At the HSE06@PBE level, Sr4As2O (space group I4/mmm) shows a theoretical smallest direct gap of 2.034 eV.

At the PET-OMat-S+D3(BJ) (machine-learned potential) level, Rb2SnO2 (space group P212121) (-0.5% equibiaxial strain in (001)) shows a frequency of the lowest Γ-point optical mode (negative values denote imaginary frequencies) of 39.14 cm⁻¹.

At the DFT (PBEsol) level, Y2HfGeO7 (space group Cm) (uniaxial strain ∥ [010]: -0.8%) shows a frequency of the lowest Γ-point optical mode (negative values denote imaginary frequencies) of 93.54 cm⁻¹, an orientationally averaged electronic relative permittivity ε_r,∞ of 3.634 and an orientationally averaged refractive index in the long-wavelength limit of 1.906.

Measurements on unstrained CrB (Cmcm) find a volume of 8.55 Å³/atom (diffraction). At the CHGNet 0.3.0 (machine-learned potential) level, tetragonal CrB (uniaxial strain ∥ [100]: -1.5%) shows a V/N of 8.3 Å³/atom.

At the DFT (PBEsol) level, InAl2As3 (space group C222) (-0.8% uniaxial strain along [010]) shows a strain energy of 0.325 meV per atom and a σ (uniaxial, tension positive) of -0.490 GPa.

At the DFT (PBEsol) level, Cu2Zn3O5 (space group Imm2) shows a density of states within about 0.2 eV of the Fermi energy of 0.558 states/eV per atom, an electron spin polarization in an energy window around E_F of -26.13 % and a maximum local spin moment of 0.354 μ_B.

At the rigid-ion Morse (force field) level, BaSrTi2O6 (space group Cm) (-3% equibiaxial strain in (001)) (remark: doubtful) shows a V/N of 12.1 Å³/atom.

According to DFT (PBEsol), InAl3NAs3 (space group Cm) (+2% equibiaxial strain in (001)) has a largest As–ligand distance in the first coordination shell of 2.674 Å and an ε_zz (z normal to the (001) plane) of -2.401 %.

According to PET-OMAD-S (machine-learned potential), AlTa (space group P3m1) has a V/N of 17.0 Å³/atom.

According to PET-MAD-S 1.6 (machine-learned potential), CsTlIBr (space group P4/mmm) has a B_0 of 13 GPa.

According to PET-OMAD-S (machine-learned potential), Cd3SSeTe (space group Cm) has a ΔH_f of -0.51 eV per atom.

According to DFT (PBEsol), Ir2Se3 (space group Pbcn) (-1.5% biaxial strain in the (001) plane) has a strain energy of 7.395 meV per atom and a half-trace of the in-plane stress tensor (compression negative) of -4.378 GPa.

According to DFT (PBEsol), Co3GeSnS2 (space group R-3m) (-1% biaxial strain in the (0001) plane) has an ε_zz (z normal to the (0001) plane) of 0.737 %.

According to r2SCAN meta-GGA, BaSr2Sn3O9 (space group P4/mmm) has a ΔH_f of -2.49 eV per atom.

According to GFN1-xTB (tight binding), h-BN (space group P63/mmc) (+3.6% shear, axes [1-100] and [11-20]) has a strain energy of 11.21 meV per atom and a shearing stress (τ) of 10.86 GPa.

According to DFT (PBE), an isolated sheet of Bi2Te3 has a reciprocal of the direction-averaged inverse hole effective mass of 0.564 m0.

At the GFN1-xTB (tight binding) level, IrCoNi2Si4 (space group Pm) (+1.2% equibiaxial strain in (001)) (remark: doubtful: it relaxed to a cell whose proportions differ from the given one's by over 8%) shows a V/N of 13.9 Å³/atom.

At the SevenNet-l3i5 (machine-learned potential) level, Ta2VCN2 (space group P3m1) shows a C44 of 109.7 GPa, a Poisson's ratio ν_H in the Hill approximation of 0.306, a v_L (polycrystal) of 6.383 km s⁻¹, a transverse elastic wave velocity in the polycrystal of 3.373 km s⁻¹ and a Debye temperature from elastic wave velocities of 514.5 K.

At the DFT (PBE) level, VZr (space group Pm-3m) (uniaxial strain ∥ [001]: +2.4%) shows a density of states within about 0.4 eV of the Fermi energy of 1.127 states/eV per atom and a maximum local spin moment of 2.666 μ_B.

According to DFT (PBE), Zr6MnTe2 (space group P-62m) (-1.5% equibiaxial strain in (10-10)) has a density of states within about 0.2 eV of the Fermi energy of 0.852 states/eV per atom, an electron spin polarization in an energy window around E_F of -18.39 %, a maximum local spin moment of 1.227 μ_B, a strain energy of 5.357 meV per atom and a half-trace of the in-plane stress tensor (compression negative) of -2.694 GPa.

At the DFT (PBE) level, ZrMoN2 (space group P-6m2) shows a V/N of 11.2 Å³/atom.

At the PBE+U level, MnCo3O6 (space group Cmmm) shows a maximum local spin moment of 3.970 μ_B.

At the DFT-LDA level, Cs2FCl (space group P4/mbm) shows a ΔH_f of -2.46 eV per atom.

According to BLYP, SrHgF3 (space group R3c) has a density of states within about 0.2 eV of the Fermi energy of 0.386 states/eV per atom.

Experiment gives unstrained Al13Os4 (C2/m) a band gap of 0 eV (a metal, no gap). According to DFT (PBEsol), Al13Os4 (space group C2/m) (+2.4% shear strain between [001] and [010]) has a theoretical band gap E_g of 0.00 eV.

At the DFT-LDA level, V2O2Se (space group I41md) (at 4.5 GPa) shows a density of states within about 0.2 eV of the Fermi energy of 0.842 states/eV per atom and a maximum local spin moment of 0.000 μ_B.

At the DFT (PBEsol) level, La2Mn2O3Se2 (space group I4/mmm) (uniaxial strain ∥ [100]: -3%) shows a total magnetic moment per atom of 0.00 μB/atom.

At the PET-OMat-S (machine-learned potential) level, ScGaAl2N4 (space group P4mm) (uniaxial strain ∥ [100]: -1%) shows a V/N of 9.6 Å³/atom.

According to SevenNet-0 (machine-learned potential), Hf2CoNi3Si4 (space group C222) (-1.5% equibiaxial strain in (001)) has a V/N of 13.4 Å³/atom.

Measurements on CeCu2Ge2 (I4/mmm) find an ordered moment of 1.04 μB (tetragonal, single crystal, for Ce, 1.5 K, neutron diffraction). At the SCAN level, CeCu2Ge2 (space group I4/mmm) shows a maximum local spin moment of 0.582 μ_B.

At the PBE+D3(BJ) level, W2Mo2S7Se (space group Pm) (-1.5% biaxial strain in the (001) plane, other dimensions held) shows a mean nearest-neighbour distance of 2.402 Å, a minimum first-shell coordination distance d_min of Se of 2.509 Å and a largest Se–ligand distance in the first coordination shell of 2.515 Å.

As measured, LiNbO3 (R3c) has a shear modulus of 68 GPa, a Young's modulus of 170 GPa and a Poisson's ratio of 0.25. According to MACE-MPA-0 (machine-learned potential), LiNbO3 (space group Pm-3m) has a VRH shear modulus G of 82.26 GPa, a Young's modulus E in the Hill approximation of 213.8 GPa, a C11 of 375.4 GPa, a C12 of 78.39 GPa, a C44 of 54.17 GPa and a Poisson's ratio ν_H in the Hill approximation of 0.299.